Compound & Space group & System & Theory & Result & observed \\
\hline
BaAgBiTe3 & P21/m & - & PBEsol & theoretical min. direct gap 0.769 eV & - \\
trigonal RbLiSnCl$_{6}$ & #149 & (0001) biaxial strain, ε = -0.8% & HSE06 & theoretical min. direct gap 4.522 eV; strain energy E$_{s}$ 0.354 meV per atom; average of the two in-plane principal stresses (tension taken as positive) -0.231 GPa & - \\
tetragonal silver gallium telluride & #122 & shear strain of +1.2% between the [100] and [001] directions & DD-RSH-CAM & theoretical min. direct gap 1.347 eV & unstrained AgGaTe2 (I-42d): band gap 1.32 eV \\
monoclinic gallium niobate & #12 & - & rev-vdW-DF2 & theoretical min. direct gap 3.936 eV & - \\
half-Heusler TiIrAs & - & - & mBJ & theoretical min. direct gap 1.295 eV & - \\
monoclinic In$_{2}$Ga$_{2}$AsP$_{2}$Sb & #3 & under biaxial strain of +2% in the (100) plane, other dimensions fixed & HISS & theoretical min. direct gap 0.762 eV; strain energy E$_{s}$ 9.831 meV per atom; average of the two in-plane principal stresses (tension taken as positive) 2.990 GPa & - \\
tetragonal Cu$_{2}$HgSiSe$_{4}$ & #121 & (001) biaxial strain, ε = -4.5% & HISS+SOC & theoretical min. direct gap 1.760 eV; strain energy E$_{s}$ 26.08 meV per atom; average of the two in-plane principal stresses (tension taken as positive) -4.301 GPa & - \\
monoclinic magnesium metavanadate & #12 & - & GLLB-SC & theoretical min. direct gap 4.553 eV & - \\